First-principles data

1. Re2VTa in P2/m, no. 10: PET-MAD-S 1.6 (machine-learned potential) E_form -0.25 eV per atom
2. ordered AlSe0.75S0.25 in P3m1, no. 156: LDA elastic stiffness constant C13 10.89 GPa, elastic stiffness constant C33 33.38 GPa, elastic stiffness constant C44 8.39 GPa
3. HfGeZr2O8 in P1, no. 1, +0.75% strain applied along the [100] axis: PBE E_strain 0.369 meV per atom, uniaxial stress (tension positive) 1.529 GPa
4. wurtzite InP in P63mc: SevenNet-l3i5 (machine-learned potential) elastic stiffness constant C44 32.14 GPa, VRH Poisson's ratio 0.255, H_V (empirical estimate) 5.345 GPa, longitudinal acoustic velocity (polycrystalline average) 4.847 km s⁻¹, transverse wave speed c_T in a polycrystalline solid 2.781 km s⁻¹, θ_D from elastic constants 308.7 K; vs measured: InP (F-43m): Poisson's ratio 0.36, nanoindentation hardness 5.1 GPa, longitudinal speed of sound 4.99 km/s; InP (zincblende, F-43m): transverse speed of sound 3.1 km/s (300 K), Debye temperature 321 K (0 K)
5. ordered Hf0.25Zr0.75Se2 in P-4m2, no. 115: r2SCAN+rVV10 E_form -1.27 eV per atom
6. PbZnSeTe in R3m: PBE+D3(BJ) (remark: doubtful) c 23.76 angstrom
7. Hf2Ba2N3F3 in P-4m2, no. 115: PBEsol V/N 15.2 Å³/atom
8. ordered ZnSe0.5Te0.5 in R3m, no. 160, ε_biax = +2.4% in the (0001) plane: PBEsol V/N 25.9 Å³/atom
9. Mg2AsI in R3m, no. 160, +3% [11-20] uniaxial strain, lateral dimensions fixed: MACE-MPA-0 (machine-learned potential) lowest optical-branch frequency at the BZ center (negative for an imaginary mode) 47.15 cm⁻¹
10. IrCuAl2 in Cmme: PBEsol electronic density of states near the Fermi level (within about 0.2 eV) 0.080 states/eV per atom
11. Zr3Ti3CrN7 in Cm: MACE-MPA-0 (machine-learned potential) E_form -1.51 eV per atom
12. SiWO5 in Pm, no. 6: PET-OMat-S (machine-learned potential) V/N 14.1 Å³/atom
13. Ti2VHfO8 in P422, no. 89: PBE theoretical density 6.247 g/cm^3, nearest-neighbor distance averaged over all atoms 1.924 angstrom, unit-cell edge length a 4.989 angstrom, c 4.840 angstrom, average V-site bond length (8 nearest neighbors) 2.112 angstrom
14. MgZnO2 in P3m1, at 5 GPa: PBEsol calculated E_g 1.78 eV; vs measured: Mg0.5Zn0.5O (alloy): band gap 4.5 eV (film)
15. GaS, sheet: RPBE lowest optical-branch frequency at the BZ center (negative for an imaginary mode) 68.49 cm⁻¹
16. GaAsS2Se2 in Pm: LDA (remark: doubtful: it includes the strain energy of another functional's geometry) E_form -0.18 eV per atom
17. ordered Ga1.5In0.5O3 in R3, no. 146: MACE-MPA-0 (machine-learned potential) V/N 10.7 Å³/atom
18. cotunnite HfO2 in Pnma, +1% biaxial strain in the (010) plane: PBE lowest optical-branch frequency at the BZ center (negative for an imaginary mode) 77.17 cm⁻¹, mean electronic dielectric constant ε_∞ 5.675, direction-averaged n(0) 2.382; vs measured: unstrained HfO2 (phase not stated): electronic permittivity 4 (from refractive index squared), refractive index 1.95 (infrared)
19. galena (PbS), +1.6% strain applied along the [001] axis: r2SCAN hole conductivity effective mass (directional harmonic mean) 0.148 m_e, E_strain 2.535 meV per atom, uniaxial stress (tension positive) 1.962 GPa; vs measured: unstrained PbS (halite, Fm-3m): hole mass 0.1 m_e (density-of-states)
20. ordered AlTe0.5Se0.5 in R3m, no. 160: r2SCAN+D3(BJ) hole conductivity effective mass (directional harmonic mean) 0.441 m_e, G_VRH 17.00 GPa, E_VRH 42.15 GPa, elastic stiffness constant C11 87.36 GPa, elastic stiffness constant C12 22.45 GPa
21. GeBiSbTe4, sheet: SevenNet-0 (machine-learned potential) E_form -0.20 eV per atom
22. Pb3GeSn2 in Imm2, no. 44, ε_biax = +3% in the (010) plane: PBEsol electronic density of states near the Fermi level (within about 0.2 eV) 0.225 states/eV per atom, E_strain 12.87 meV per atom, mean in-plane stress (negative in compression) 1.911 GPa
23. TiZrBa2O6 in P4/mmm, no. 123, ε_biax = -2% in the (110) plane: PBE out-of-plane strain normal to (110) 1.276 %
24. zinc-blende HfC: PBEsol calculated minimum direct energy gap 0.187 eV
25. NiCo3Mn in R3m, no. 160, 2 GPa: PET-OMat-S (machine-learned potential) V/N 10.7 Å³/atom
26. Ti3NbO8 in Pmm2, no. 25, under +4.5% shear between [010] and [100]: PBEsol (remark: doubtful) electronic density of states near the Fermi level (within about 0.4 eV) 0.320 states/eV per atom
27. Li4AsH in I41/a, no. 88, -2.25% strain applied along the [001] axis: PBEsol electron effective mass 0.31 m_e
28. Pb2F2ClBr in P4mm, no. 99, -1.5% strain applied along the [100] axis: PET-MAD-S 1.6 (machine-learned potential) V/N 21.5 Å³/atom
29. HfGe2Si3N8 in C2, no. 5: LDA calculated minimum direct energy gap 2.072 eV
30. cubic PbCsBr3 in Pm-3m, no. 221: r2SCAN calculated E_g 1.89 eV
31. WMoS3Se in P3m1, -1.2% biaxial strain in the (0001) plane: LAK hole conductivity effective mass (directional harmonic mean) 0.777 m_e
32. Al2GaNAs2 in P3m1, no. 156: PET-OMAD-S (machine-learned potential) V/N 18.2 Å³/atom